Calculated properties

Eu3GaAl2Si3 (space group P63/mmc) by PBE+U => formation energy per atom -0.46 eV/atom
TiV2NbO8 (space group C2/m), biaxial ε_∥ = -1%, (010) plane by PBE => D(E) averaged from about 0.4 eV below to about 0.4 eV above E_F 0.492 states/eV per atom, degree of spin polarisation around E_F 93.16 %, maximum spin magnetic moment on a single atom 1.085 Bohr magnetons, E_strained − E_unstrained 2.555 meV per atom, average of the two in-plane principal stresses (tension taken as positive) -3.629 GPa
ordered Sn0.125Ge0.875 (space group R3) by PBE => unit-cell edge length a 10.28 Å, unit-cell parameter c 6.094 Å, crystal density 5.605 g/cm3, average nearest-neighbor distance ⟨d_NN⟩ 2.523 Å, minimum first-shell coordination distance d_min of Ge 2.483 Å, largest Ge–ligand distance in the first coordination shell 2.724 Å
ordered In0.5Ga0.375Al0.125N (space group P-4), biaxial ε_∥ = +2%, (001) plane by MACE-MPA-0 (machine-learned potential) => E_strained − E_unstrained 4.805 meV per atom, average of the two in-plane principal stresses (tension taken as positive) 2.803 GPa
Li4CaB2O6 (space group Pnnm), biaxially strained by +3% in the (100) plane, cell otherwise fixed by PET-MAD-S 1.6 (machine-learned potential) => E_strained − E_unstrained 9.374 meV per atom, average of the two in-plane principal stresses (tension taken as positive) 4.724 GPa
InGaAlN3 (space group Cc) by PET-OMAD-S (machine-learned potential) => frequency of the lowest Γ-point optical mode (negative values denote imaginary frequencies) 115.4 cm^-1
silicon-III by r2SCAN => polycrystalline transverse sound velocity 5.518 km/s, Debye temperature derived from elastic moduli 686.0 K [observed: Debye temperature 517 K (polycrystal, calorimetric, low-temperature heat capacity); Si (Fd-3m): transverse speed of sound 5.34 km/s]
ordered Sn0.5Ge0.5O2 (space group Cmmm), biaxial ε_∥ = -0.5%, (001) plane by PET-MAD-S 1.6 (machine-learned potential) => E_strained − E_unstrained 0.616 meV per atom, average of the two in-plane principal stresses (tension taken as positive) -1.861 GPa
Mg7S5Se2 (space group I-4m2) by PBEsol => CBM effective mass 0.24 m0
PbMnS3 (space group P63mc) by LDA => magnetization M 0.58 Bohr magnetons per atom
ordered Cs0.5Li0.5TaO3 (space group Pmm2) by HSE06@PBE => calculated minimum direct energy gap 5.384 eV
B2 cesium chloride by PBE+D3(BJ) => calculated minimum direct energy gap 5.250 eV [observed: band gap 8.3 eV]
CsTlMnO2 (space group C2/m) by PBE+U => unit-cell edge length a 15.22 Å, unit-cell parameter b 3.641 Å, unit-cell parameter c 10.00 Å, conventional unit cell angle β 119.2 °
ordered Sc0.5Al0.5N (space group P3m1), +3.6% strain along [11-20], no Poisson relaxation by vdW-DF2 => E_strained − E_unstrained 11.88 meV per atom, σ_uniaxial (tensile > 0) 7.737 GPa
ordered WS0.5Se1.5 (space group Pmm2) by PET-OMat-S+D3(BJ) (machine-learned potential) => formation energy per atom -0.65 eV/atom
SnGeRhVTe6, sheet, +2.4% biaxial strain in its plane by r2SCAN => magnetization M 0.20 Bohr magnetons per atom
ordered GeS0.25Te0.75 (space group Pm), biaxial ε_∥ = +0.75%, (001) plane by HSE06@PBE (remark: doubtful: the k-points may have missed a band edge, or a crossing of bands) => calculated minimum direct energy gap 0.821 eV
ordered AgTa0.5Nb0.5O3 (space group R-3), uniaxial strain ∥ [0001]: +2% by PBEsol => E_strained − E_unstrained 2.197 meV per atom, σ_uniaxial (tensile > 0) 3.144 GPa
ZrHfSi2 (space group Pmmm) by r2SCAN => D(E) averaged from about 0.2 eV below to about 0.2 eV above E_F 0.393 states/eV per atom, mean magnitude of the group velocity on the Fermi surface 4.785 10⁵ m/s
PbTiO2Te (space group Pmm2) by r2SCAN (remark: doubtful) => D(E) averaged from about 0.2 eV below to about 0.2 eV above E_F 0.093 states/eV per atom
SnWO5 (space group I4mm) by PBE => unit-cell edge length a 5.342 Å, unit-cell parameter c 9.378 Å, crystal density 4.746 g/cm3, average nearest-neighbor distance ⟨d_NN⟩ 1.872 Å, minimum first-shell coordination distance d_min of W 1.807 Å, largest W–ligand distance in the first coordination shell 1.872 Å
zirconium germanate (ZrGeO4) (space group Cmmm) by LDA (VWN) => CBM effective mass 0.35 m0
tetrataenite (NiFe) by PBE => D(E) averaged from about 0.2 eV below to about 0.2 eV above E_F 0.634 states/eV per atom, mean magnitude of the group velocity on the Fermi surface 4.849 10⁵ m/s, degree of spin polarisation around E_F -51.41 %, maximum spin magnetic moment on a single atom 2.828 Bohr magnetons [observed: Fe0.5Ni0.5 (alloy, Fm-3m): ordered moment 2.6 μB (for Fe, neutron diffraction and magnetometry)]
GaAl2As2Sb (space group P3m1) by r2SCAN => calculated band gap E_g 0.36 eV